Computed values

Compound  Symmetry  System  Method  Remark  Result  measured
AgKBr3  R3c  -  revPBE+D3(BJ)  -  theoretical band-gap energy 0.00 eV  -
CuInS  Pma2  -  r2SCAN  -  density of states within about 0.4 eV of the Fermi energy 0.178 states/eV per atom  -
MoSTe  R3m  -  PET-OMAD-S (machine-learned potential)  doubtful: it includes the strain energy of another functional's geometry  formation energy -0.57 eV/atom  -
ordered Cd0.5Mg0.5  P-6m2  -  PW91  doubtful  average Fermi velocity 10.87 10⁵ m/s  -
hexagonal CdCsBr3  -  +1% strain applied along the [11-20] axis  HSE06@PBE  -  theoretical minimum vertical band gap 3.968 eV  unstrained CdCsBr3 (P63/mmc): optical gap = 4.1 eV (experimental value quoted from earlier work)
NbCrS4  P-6m2  -  rVV10  doubtful  density of states within about 0.2 eV of the Fermi energy 0.498 states/eV per atom; GH 26.03 GPa; VRH Young's modulus 67.19 GPa; elastic constant C11 173.2 GPa; elastic constant C12 57.62 GPa; elastic constant C13 12.18 GPa  -
PbSiN2  P3m1  -0.5% (0001) biaxial strain  PBE+D3(BJ)  -  (0001) out-of-plane strain 0.032 %  -
ordered GeS0.5Se0.5  -  free-standing 2D crystal, biaxial strain ε∥ = -2%  PBE  doubtful  CBM depth below vacuum 3.26 eV  -
AuInO  P4/mmm  -  RPBE  -  theoretical band-gap energy 0.00 eV  -
Pd2SrAs2  I4/mmm  -  PBEsol  -  density of states within about 0.2 eV of the Fermi energy 0.383 states/eV per atom  -
FeTeO4  Cmmm  -  LDA  not the ground state  theoretical band-gap energy 0.00 eV  -
Ge2As2Te5  P-3m1  -  GW (G0W0@PBE)  -  theoretical band-gap energy 0.40 eV  -
Al7NiLa2  I41md  -  PBE  -  net magnetization 0.00 μB/atom  -
SiO2  C2/c  -1.5% strain applied along the [010] axis  GLLB-SC  doubtful  reciprocal of the direction-averaged inverse hole effective mass 2.678 m_0  -
antifluorite PbMg2  -  with the lattice vectors of Mg2Sn  LDA  -  GH 28.58 GPa; VRH Young's modulus 72.41 GPa; elastic constant C11 83.95 GPa; elastic constant C12 35.73 GPa; elastic constant C44 32.01 GPa; Poisson's ratio (Voigt–Reuss–Hill average) 0.267  unstrained PbMg2 (Fm-3m): shear modulus = 28.3 GPa, Young's modulus = 68.2 GPa, C11 = 71.7 GPa, C12 = 22.1 GPa, C44 = 30.9 GPa, Poisson's ratio = 0.21
Hf3Ag2La2O10  I4/mmm  -  PBE+U  doubtful  reciprocal of the direction-averaged inverse hole effective mass 2.453 m_0  -